Computed values

According to PBEsol+SOC, CdHg$_2$SeTe$_2$ in I$\bar{4}$m2 has a V/N of 32.2 Å³/atom.

At the PBEsol level, Li$_2$O in P4$_2$/mnm (+2% equibiaxial strain in (001)) shows a V/N of 9.7 Å³/atom. When unstrained Li2O (Fm-3m) is measured, the volume is 8.19 Å³/atom (diffraction).

According to optB88-vdW, PbSnTe2 in R3m has a V/N of 35.2 Å³/atom.

At the HSE06 level, Pt$_2$CuGa in Fm$\bar{3}$m shows a V/N of 14.0 Å³/atom.

At the PBEsol level, ordered ZnS$_{0.2}$Se$_{0.6}$Te$_{0.2}$ in R3m shows a V/N of 22.8 Å³/atom.

According to rVV10, ZrMoS4 in Pmmn (+2.4% uniaxial strain along [100]) has a V/N of 20.6 Å³/atom.

At the PBEsol level, BaMg in Pmma shows a V/N of 39.3 Å³/atom.

According to r²SCAN, TaTiC$_2$ in Pmmn has a V/N of 10.6 Å³/atom.

At the LDA level, BaCa$_2$O$_3$ in Immm shows a V/N of 16.0 Å³/atom.

According to r²SCAN, delta-NiIn in Pm$\bar{3}$m has a V/N of 15.1 Å³/atom.

According to PET-OMat-S (machine-learned potential), Na$_2$Rh in Fm$\bar{3}$m has a V/N of 26.9 Å³/atom.

At the r2SCAN+D4 level, ordered Cd$_{0.2}$Zn$_{0.8}$Se$_{0.2}$Te$_{0.8}$ in R3m (+1.2% equibiaxial strain in (10$\bar{1}$0)) shows a V/N of 28.7 Å³/atom.

At the PBEsol level, SrYAu$_2$Cu$_2$ in P$\bar{3}$m1 shows a V/N of 21.3 Å³/atom.

At the r²SCAN level, Ga$_3$AlBP$_5$ in R3m (ε_[11$\bar{2}$0] = -2.25%, uniaxial) shows a V/N of 18.4 Å³/atom.

According to MACE-MPA-0 (machine-learned potential), BaHfAs$_2$O$_8$ in C2/m has a V/N of 16.7 Å³/atom.

At the rMS-RPBEl level, TiAgAl$_6$ in P4/mmm shows a V/N of 16.3 Å³/atom.

According to PBEsol, TiNbVW in F$\bar{4}$3m has a V/N of 15.5 Å³/atom.

At the r²SCAN level, ordered In$_{0.4}$Ga$_{0.2}$Al$_{0.4}$Sb in R3m shows a V/N of 31.6 Å³/atom.

At the PBEsol level, La3CuSnSe7 in P63 (-2.4% biaxial strain in the (0001) plane) shows a V/N of 25.0 Å³/atom.

According to PBEsol, Co$_5$Pd in P$\bar{3}$m1 (under 15 GPa) has a V/N of 10.6 Å³/atom.

At the PET-OMat-S (machine-learned potential) level, ordered Al$_{0.5}$Ga$_{0.5}$N in P$\bar{4}$m2 (3/3 SL) shows a V/N of 11.2 Å³/atom.

At the r²SCAN level, Cu$_2$CdTiS$_4$ in I$\bar{4}$2m shows a V/N of 20.1 Å³/atom.

At the r²SCAN level, RaPdI6 in R-3m shows a V/N of 40.1 Å³/atom.

According to r2SCAN0+SOC, Ga$_2$AlB$_2$Sb$_5$ in R3m has a V/N of 24.0 Å³/atom.

According to PBEsol, Li$_3$Tl$_2$Br$_5$ in C2/m (+1% equibiaxial strain in (001)) has a V/N of 26.9 Å³/atom.

According to HSE06+D3(BJ), TiMoReS$_6$ in Cm has a V/N of 16.6 Å³/atom.

According to r²SCAN, MgCaPt$_2$Al$_2$ in P$\bar{3}$m1 has a V/N of 19.0 Å³/atom.

At the r²SCAN level, Ag$_2$HgGaF$_6$ in C2/m shows a V/N of 13.5 Å³/atom.

At the rigid-ion Morse (force field) level, lithium niobate-type MgTiO$_3$ (ε_[0001] = -0.5%, uniaxial) shows a V/N of 10.3 Å³/atom. In the lab, unstrained MgTiO3 (R-3) shows a volume of 10.25 Å³/atom (diffraction).

At the r2SCAN+D3(BJ) level, ZrTaSnSe$_6$ in P3m1 shows a V/N of 24.5 Å³/atom.

At the HSE06 level, NiSn$_4$ in I4/mmm (+1.2% equibiaxial strain in (001)) shows a V/N of 24.1 Å³/atom.

According to PET-OMAD-S (machine-learned potential), NbAl in P2$_1$/m has a V/N of 16.4 Å³/atom.